Simulation summary

Ca2IrCuC (P4/mmm) / PET-OMat-S (machine-learned potential) (remark: without LO-TO splitting) / highest optical phonon frequency at Γ 815 cm⁻¹
La2AsTe (R-3m), +1% isotropic strain within the (11-20) plane / r2SCAN (remark: without LO-TO splitting) / highest optical phonon frequency at Γ 168 cm⁻¹
GaAl5N3As3 (P3m1) / PET-OMat-S (machine-learned potential) (remark: without LO-TO splitting) / highest optical phonon frequency at Γ 695 cm⁻¹
PbSi7 (Cmm2) / PBEsol (remark: without LO-TO splitting) / highest optical phonon frequency at Γ 502 cm⁻¹
Ga5InTe3Se3 (Cm), +2% strain along [010], no Poisson relaxation / r²SCAN+D3(BJ) (remark: without LO-TO splitting) / highest optical phonon frequency at Γ 291 cm⁻¹
chalcopyrite MgSiN2 (I-42d) / PBEsol (remark: without LO-TO splitting) / highest optical phonon frequency at Γ 866 cm⁻¹ [lab value: MgSiN2 (wurtzite-derived orthorhombic, Pna21): highest zone-centre phonon 1026 cm⁻¹ (powder, Raman)]
In3Sc2Ca (P4/mmm) / PBEsol (remark: without LO-TO splitting) / highest optical phonon frequency at Γ 194 cm⁻¹
SnPb3S3Se (R3m) / r2SCAN (remark: without LO-TO splitting) / highest optical phonon frequency at Γ 232 cm⁻¹
ZrY2N2 (R-3m) / r²SCAN+D3(BJ) (remark: without LO-TO splitting) / highest optical phonon frequency at Γ 471 cm⁻¹
lithium fluorosulfonate (C2/m), -0.75% isotropic strain within the (001) plane / r²SCAN+D3(BJ) (remark: without LO-TO splitting) / highest optical phonon frequency at Γ 1343 cm⁻¹
GeF4 (I-43m) / rVV10 (remark: without LO-TO splitting) / highest optical phonon frequency at Γ 699 cm⁻¹
MgPd3 (I4/mmm) / HSE12s (remark: without LO-TO splitting) / highest optical phonon frequency at Γ 241 cm⁻¹
Ga3V2 (C2/m), in the unit cell of V2Al3 / r2SCAN (remark: without LO-TO splitting) / highest optical phonon frequency at Γ 284 cm⁻¹
Hg2Zn2STe3 (Pm), at 2 GPa / r2SCAN (remark: without LO-TO splitting) / highest optical phonon frequency at Γ 253 cm⁻¹
NaBC (P-6m2) / PBEsol (remark: without LO-TO splitting) / highest optical phonon frequency at Γ 1071 cm⁻¹
ZrTi2AgN (P4/mmm), +2% uniaxial strain along [110], other dimensions held / r2SCAN (remark: without LO-TO splitting) / highest optical phonon frequency at Γ 583 cm⁻¹
TaNb3As2P2 (Cm), -3.6% biaxial strain in the (001) plane / MACE-MPA-0 (machine-learned potential) (remark: without LO-TO splitting) / highest optical phonon frequency at Γ 362 cm⁻¹
Ga5P4As (Imm2) / PBEsol (remark: without LO-TO splitting) / highest optical phonon frequency at Γ 379 cm⁻¹
L10 iron platinum (P4/mmm), under 12 GPa pressure / MEAM (force field) (remark: without LO-TO splitting) / highest optical phonon frequency at Γ 253 cm⁻¹
TaRbSCl4 (C2) / rVV10 (remark: without LO-TO splitting) / highest optical phonon frequency at Γ 471 cm⁻¹
Mo5Zr (Cmmm) / PET-OMAD-S (machine-learned potential) (remark: without LO-TO splitting) / highest optical phonon frequency at Γ 256 cm⁻¹
AgZn2Ga (R3m) / LDA (remark: without LO-TO splitting) / highest optical phonon frequency at Γ 216 cm⁻¹
AuPd5As (P4/mmm) / SevenNet-0 (machine-learned potential) (remark: without LO-TO splitting) / highest optical phonon frequency at Γ 188 cm⁻¹
Co3Au4 (I4/mmm) / SevenNet-l3i5 (machine-learned potential) (remark: without LO-TO splitting) / highest optical phonon frequency at Γ 203 cm⁻¹